DFT results

Compound; Symmetry; System; Functional; Remark; Result; observed
In6TeO12; R-3; -; HSE; -; calculated band gap 2.9 eV; -
YNb2Al4; I4/mmm, No. 139; -; r²SCAN; -; "shear modulus G 82 GPa; tensile modulus 200 GPa"; -
magnesite (MgCO3); -; -; r2SCAN+U; -; "ρ_calc 3.02 g/cc; energy above the convex hull of competing phases -150 meV/atom"; density 3.05 g/cm³ (magnesite, approximate, natural mineral)
LiCu2TaSe4; P-42m, No. 111; -; HSE; -; "calculated direct gap Eg^dir 2.82 eV; calculated E_gap with SO coupling 2.42 eV; ρ_calc 5.06 g/cc; energy above the convex hull of competing phases -1 meV/atom"; -
La2SnO2; I4/mmm, No. 139; -; r2SCAN+rVV10; -; bulk modulus B 59 GPa; -
AlMoO4; Cmmm, No. 65; -; Boltzmann equation in r2SCAN+U; without scattering by spins; "κ_lat anisotropy ratio (max/min) at 300 K from BTE calculations using r2SCAN with a Hubbard U correction 1.31; r2SCAN+U BTE phonon thermal conductivity κph in the direction of poorest heat conduction at 300 K 18.24 W/(m K); κl,avg (300 K, phonon BTE, r2SCAN+U) 21.81 W/(m K)"; -
Sn2Se3; Pnma; -; derived from AMSET without the carriers' screening of phonons (r2SCAN's bands fitted to HSE06's, with spin-orbit coupling), and from the phonons' Boltzmann equation (r2SCAN+rVV10); -; figure of merit zT at 600 K and optimal electron doping, with κl scaled from its 300 K value 1.134; -
GeSiO4; I-4; -; r²SCAN; -; "ρ_calc 2.98 g/cc; energy above the convex hull of competing phases 50 meV/atom; E_coh 5.69 eV/atom"; -
Ti4TaC4; C2/m; (101) surface; r²SCAN; -; surface energy per unit area 2.1 J/m2; -
In3AsSe3; Cm, No. 8; (010) slab; r2SCAN+rVV10; -; VBM depth below vacuum 5.5 eV; -
η-Fe2C; -; (110) slab; r2SCAN+rVV10; -; surface energy per unit area 2.4 J/m2; -
La4Te3S; R-3m; -; LDA; -; bulk modulus B 71 GPa; -
fcc Cu; -; -; r²SCAN; -; bulk modulus B 163 GPa; bulk modulus 142 GPa (0 K)
BaCu4S4; P-3m1; -; HSE; -; calculated band gap 0.0 eV; -
MgCdZn2S4; I-42m, No. 121; -; r2SCANh; -; total magnetic moment per atom 0.0 Bohr magnetons per atom; -
ZnAl3; Pm-3m, No. 221; -; r²SCAN; -; formation energy from the elements 0.0 eV/atom; -
Sr2Ti6O11N2; Cm, No. 8; -; r2SCANh; -; "calculated direct gap Eg^dir 2.97 eV; calculated E_gap with SO coupling 2.97 eV; ρ_calc 4.28 g/cc; energy above the convex hull of competing phases 36 meV/atom"; -
FeTiO3; Cc, No. 9; -; r2SCAN+U; -; calculated band gap 1.7 eV; -
PbLa3O6; R-3, No. 148; (21-31) slab; r²SCAN; perhaps lowered by a distortion; surface energy per unit area 0.8 J/m2; -
Ni5Zn2Sn; Cmmm, No. 65; -; r²SCAN; -; "ρ_calc 9.23 g/cc; energy above the convex hull of competing phases 57 meV/atom; E_coh 3.82 eV/atom; DOS(EF) 0.28 per eV per atom"; -
MgV5O12; P1, No. 1; -; r2SCAN+U; the magnetic order is undecided; total magnetic moment per atom 0.2 Bohr magnetons per atom; -
Na2CdS2; P3m1, No. 156; -; r2SCAN+rVV10; -; "ρ_calc 3.39 g/cc; energy above the convex hull of competing phases 38 meV/atom; E_coh 3.02 eV/atom"; -
BiInTa2O8; P-1, No. 2; -; r2SCAN with the gap of HSE06, with independent particles; -; n_max at 450 nm 2.39; -
BaSr2Y6O12; P-6, No. 174; -; Boltzmann equation in r2SCAN; -; "wave-like tunneling fraction of the lattice thermal conductivity at 300 K from the Boltzmann transport equation with r2SCAN 19.15 %; average relative linewidth ⟨Γ/ω⟩ at 300 K from the r2SCAN phonon Boltzmann equation 3.49 %; lattice thermal conductivity (κxx + κyy + κzz)/3 at 300 K in r2SCAN 2.97 W/(m K)"; -
orthorhombic PtGe; -; -; r²SCAN; -; "minimum Grüneisen parameter of zone-center modes above 50 cm⁻¹ 1.23; mode Grüneisen parameter of the highest-frequency zone-center phonon 1.23; pressure coefficient dν/dP of the highest optical mode at Γ 1.95 cm⁻¹ per GPa; highest zone-centre vibrational wavenumber excluding the longitudinal-optical (LO) shift 253 cm-1; pressure coefficient of the highest-frequency Raman mode 1.95 cm⁻¹ per GPa; bulk modulus B under hydrostatic conditions 160 GPa"; -
Nb2C; Pnma, No. 62; -; GGA-PBEsol; -; bulk resistivity at room temperature 40 μΩ·cm; Nb2C (hcp, P63/mmc): resistivity 65 μΩ cm (298 K)
InAlS3; P61, No. 169; -; HSE; -; calculated direct gap Eg^dir 3.57 eV; -
alpha-Mn3O4; -; -; r2SCAN+U; -; total magnetic moment per atom 0.0 Bohr magnetons per atom; saturation moment per atom 0.2643 μB (spinel, single crystal, magnetometry)
MnNi2; I41/amd, No. 141; -; r2SCAN, with independent particles; -; "k_film(248 nm) 2.29; film RI at 248 nm 1.54"; -
SrRu2O6; P-31m, No. 162; -; r²SCAN; -; bulk modulus B 104 GPa; -
MgZnSeS; P3m1, No. 156; temperature: 300, mass of: Mg, mass: 65.4; Boltzmann equation in the hybrid HSE06, with Mg's mass set to 65.4; -; "off-diagonal share of the phonon thermal conductivity at 300 K in an HSE06 BTE calculation with the mass of one atomic species changed 0.00 %; four-phonon scattering fraction for heat-carrying phonons at 300 K (BTE, HSE06, one element's mass changed) 14.0 %; phonon mean free path at 50% cumulative lattice thermal conductivity at 300 K (BTE, HSE06, one element's mass changed) 142.2 nm; HSE06 phonon BTE thermal conductivity in the a direction at 300 K with a modified mass for one atomic species 17.16 W/(m K); HSE06 phonon thermal conductivity in the b direction at 300 K from Boltzmann transport theory with one element's mass artificially altered 17.16 W/(m K); κ_lat,c (300 K, BTE, HSE06, mass substitution on one element) 13.05 W/(m K)"; -
MAX-phase V2GaN; -; -; r²SCAN; -; "root mean square Fermi velocity 2.24 10⁵ m/s; plasma frequency ωp along a 3.10 eV; ωp (E ∥ b) 3.10 eV; Drude plasma frequency for E ∥ c 1.94 eV"; -